{"compound": "Sc3CuO", "space_group": "Pm-3m", "method": "r2SCAN+rVV10", "cell volume per atom [A^3/atom]": 16.0}
{"compound": "NbLuMg2O6", "space_group": "R3", "method": "r2SCAN+D3(BJ)", "remark": "doubtful", "electron band mass [m_e]": 2.29}
{"compound": "Al3GaLa", "space_group": "I4mm", "method": "GGA-PBEsol", "enthalpy of formation [eV atom⁻¹]": -0.43}
{"compound": "AsPO4", "space_group": "Cmcm", "method": "GGA-PBEsol", "remark": "without LO-TO splitting", "highest Γ-point phonon frequency [cm⁻¹]": 1051}
{"compound": "Co2ZrSc", "space_group": "Cmmm", "method": "PET-OMat-S (machine-learned potential)", "cell volume per atom [A^3/atom]": 15.9}
{"compound": "Cu2SiSe3", "space_group": "Imm2", "method": "MS2", "calculated energy band gap [eV]": 0.00}
{"compound": "ScTeH", "space_group": "P-6m2", "method": "PBE0", "elastic stiffness coefficient c33 [GPa]": 169.4, "elastic stiffness coefficient c44 [GPa]": 69.85, "VRH Poisson's ratio": 0.210, "polycrystalline longitudinal sound velocity [km/s]": 5.289, "polycrystalline shear wave velocity [km/s]": 3.205, "Debye temperature from elastic wave velocities [K]": 414.5}
{"compound": "germania", "space_group": "I-4m2", "method": "r2SCAN+D3(BJ)-ATM", "cell volume per atom [A^3/atom]": 16.8, "measured": "GeO2 (P42/mnm): volume = 9.26 Å³/atom (diffraction)"}